Simulation summary

When Mo1 Ta1 Ti1 W1 (#35) ((010) biaxial strain, ε = -0.8%) is calculated with LDA, the lattice parameter a is 3.142 Å, the lattice parameter b is 4.560 Å, the unit-cell parameter c is 8.691 Å, the density ρ is 13.57 g/cm³, the avg. NN distance rNN is 2.652 Å and the distance from tantalum to the closest atom in its first coordination shell is 2.705 Å.
We ran PBE on Cd2Be2S3Te (P3m1) and found that its lowest zone-center optical phonon frequency (negative if imaginary) is 18.04 cm⁻¹.
When Ag2CdSnTe4 (I-42m) (at 1 GPa) is calculated with PET-MAD-S 1.6 (machine-learned potential), the average volume per atom is 33 Å³/atom.
We ran MACE-MPA-0 (machine-learned potential) on ordered Ta0.5Nb0.5P (#25) (ε_[010] = -2%, uniaxial) and found that its strain-induced change in total energy is 5.982 meV atom⁻¹ and its uniaxial normal stress (compression negative) is -6.214 GPa.
We ran PBE on ordered Mg0.5Zn0.5O (#26) and found that its average volume per atom is 12 Å³/atom.
We ran PBEsol on ordered Ta0.6Nb0.4N (#38) ((001) biaxial strain, ε = -1%) and found that its average volume per atom is 10 Å³/atom.
When zinc-blende GaN (#216) ((001) biaxial strain, ε = -2.4%) is calculated with Stillinger-Weber (force field), the strain-induced change in total energy is 13.95 meV atom⁻¹ and the mean in-plane stress σ∥ (positive = tensile) is -8.311 GPa.
When zinc-blende HgSe (#216) ((001) biaxial strain, ε = -0.75%) is calculated with LDA, the lowest zone-center optical phonon frequency (negative if imaginary) is 132.0 cm⁻¹.
When Cu1 Mg1 Sn1 (#216) is calculated with PBE+D3(BJ), the C44 is 46.85 GPa, the Poisson's ratio from the Hill-averaged bulk and shear moduli is 0.238, the longitudinal acoustic velocity (polycrystalline average) is 4.656 km s⁻¹, the polycrystalline shear wave velocity is 2.728 km s⁻¹ and the Debye temperature from elastic constants is 332.3 K.
When Al1 As1 Ca2 Cd2 (#174) ((0001) biaxial strain, ε = +1%) is calculated with PBEsol, the out-of-plane strain ε⊥ for the (0001) orientation is -1.005 %.
When ordered In0.5Al0.5N (#122) ((001) biaxial strain, ε = +1.2%) is calculated with PBEsol (remark: doubtful), the static dielectric constant ε0 is 11.
When N3 Nb1 Ta1 V1 (#156) is calculated with PBE, the mean density of states in a window of roughly ±0.2 eV centred on EF is 0.114 states/eV per atom.
We ran PBEsol on As1 Ti1 (#225) (using the ZrAs cell parameters) and found that its avg. NN distance rNN is 2.703 Å and its average distance from the Ti site to its 6 nearest neighbors is 2.703 Å.
When cubic double perovskite Ba2YNbO6 ((111) biaxial strain, ε = +2%) is calculated with PBEsol, the lowest zone-center optical phonon frequency (negative if imaginary) is -96.82 cm⁻¹, the mean electronic dielectric constant ε∞ is 4.875, the isotropically averaged refractive index n(λ → ∞) is 2.208 and the birefringence (ne − no) is -0.008.
When Hf3 N6 Ti1 Zr2 (#12) (ε_[001] = +1.2%, uniaxial) is calculated with PBEsol, the calculated Eg is 0.0 eV.
We ran PBEsol on ordered Cd1.5Zn1.5Ga (#38) and found that its E_form is 0.1 eV/atom.
We ran PBE on Ge1 Mg1 O3 (#155) ((11-20) biaxial strain, ε = +1.6%) (remark: doubtful) and found that its hole conductivity effective mass (directional harmonic mean) is 2.399 m_0.
We ran PBEsol on Ge3 Hf3 N8 (#174) (remark: doubtful: it includes the strain energy of another functional's geometry) and found that its E_form is -0.7 eV/atom.
When cubic double perovskite Ba2BiTaO6 is calculated with PET-MAD-S 1.6+D3(BJ) (machine-learned potential), the average volume per atom is 16 Å³/atom.
When moissanite-6H (SiC) is calculated with WC, the average volume per atom is 11 Å³/atom. Measurements on it find a volume of 10.36 Å³/atom (6-layer polytype, diffraction).
When H4 Li2 Pd1 (#139) ((001) biaxial strain, ε = -3%) is calculated with HSE06@PBE, the calculated minimum vertical band gap is 3.349 eV.
We ran MACE-MPA-0 (machine-learned potential) on Co1 Pt1 Si4 (#141) and found that its incompressibility is 156 GPa.
When Mg3HgSeTe3 (R3m) is calculated with revTPSS, the hole conductivity effective mass (directional harmonic mean) is 0.243 m_0.
We ran PBEsol on a sheet of ordered Mg0.5Cd0.5Cl2 and found that its calculated Eg is 4.3 eV.